Experimentally, CsH2O4P (P21/m) has a volume of 14.67 Å³/atom (diffraction).
Task: estimate the HSE06 result for CsH2O4P (space group Fdd2, no. 43).
Answer: average volume per atom 15 Å³/atom

Task: estimate the HSE06 result for AuNb8 (space group I4/mmm, no. 139) (biaxial ε∥ = -1%, (001) plane).
Answer: average volume per atom 18 Å³/atom

Q: What does MACE-MPA-0+D3(BJ) (machine-learned potential) give for AuCN (space group R3m)?
A: The average volume per atom is 19 Å³/atom.

Task: estimate the PET-OMAD-S (machine-learned potential) result for Ag2ZnAsSeS3 (space group P1).
Answer: average volume per atom 22 Å³/atom

Task: estimate the PET-OMAD-S+D3(BJ) (machine-learned potential) result for OSr2Te (space group P4/nmm, no. 129) (at 8 gigapascals).
Answer: average volume per atom 22 Å³/atom

Task: estimate the PBEsol result for Co3GeSi (space group Cmcm, no. 63) (spin-unpolarized).
Answer: average volume per atom 12 Å³/atom

Q: What does PET-OMat-S (machine-learned potential) give for Ge4PdZr (space group P2/m, no. 10)?
A: The average volume per atom is 19 Å³/atom.

Q: What does HSE06+D3(BJ) give for C10H10Br6IN2P (space group C2/m, no. 12)?
A: The average volume per atom is 16 Å³/atom.

Q: What does HSE06 give for AlMo (space group Pmma, no. 51)?
A: The average volume per atom is 15 Å³/atom.

Measurements on VCo2Ga (Fm-3m) find a volume of 12.08 Å³/atom (diffraction).
Q: What does PBEsol give for VCo2Ga (space group Fm-3m)?
A: The average volume per atom is 11 Å³/atom.

Task: estimate the LDA result for Cu2Rh (space group Cmcm, no. 63).
Answer: average volume per atom 12 Å³/atom

Q: What does MACE-MPA-0 (machine-learned potential) give for AgSSeY (space group P21, no. 4) (at 8 gigapascals)?
A: The average volume per atom is 21 Å³/atom.

Task: estimate the PET-OMat-S (machine-learned potential) result for CFe2SnW (space group P4/mmm, no. 123).
Answer: average volume per atom 13 Å³/atom

Q: What does PBEsol give for BrNiO3Sr2 (space group P4/nmm, no. 129)?
A: The average volume per atom is 16 Å³/atom.

Task: estimate the PBEsol result for Fe4GaTi3 (space group P4/mmm, no. 123) (biaxial ε∥ = +1.5%, (001) plane).
Answer: average volume per atom 12 Å³/atom

Q: What does r2SCAN give for NbNi4V (space group Pmmn, no. 59)?
A: The average volume per atom is 12 Å³/atom.

Task: estimate the PBEsol result for Ru5Ni4 (space group I4/mmm).
Answer: average volume per atom 12 Å³/atom

Q: What does r2SCAN+SOC give for Ti2Ta3Si4 (space group P21/c)?
A: The average volume per atom is 16 Å³/atom.

In the lab, Cd3Cl3P (P-3m1) shows a volume of 25.71 Å³/atom (diffraction).
Task: estimate the PET-OMat-S (machine-learned potential) result for Cd3Cl3P (space group Pm, no. 6).
Answer: average volume per atom 32 Å³/atom

Q: What does PBEsol give for Ir3Mn4PtSn4 (space group P-43m, no. 215) (parallel spins)?
A: The average volume per atom is 19 Å³/atom.

Task: estimate the PBEsol result for W2Ru3IrCo2 (space group Pmm2).
Answer: average volume per atom 13 Å³/atom

Q: What does HSE06+D3 give for BiF5N2 (space group Immm, no. 71) (remark: doubtful: two programs disagree under rev-vdW-DF2)?
A: The average volume per atom is 18 Å³/atom.

When unstrained AlGeMn (P4/nmm) is measured, the volume is 15.15 Å³/atom (diffraction).
Q: What does PBEsol give for Cu2Sb-type AlGeMn (space group P4/nmm, no. 129) (-0.5% [100] uniaxial strain)?
A: The average volume per atom is 14 Å³/atom.

Q: What does BEEF-vdW give for Cu2Ga2O5Se2Sr3 (space group I4/mmm, no. 139) (+1% [100] uniaxial strain)?
A: The average volume per atom is 16 Å³/atom.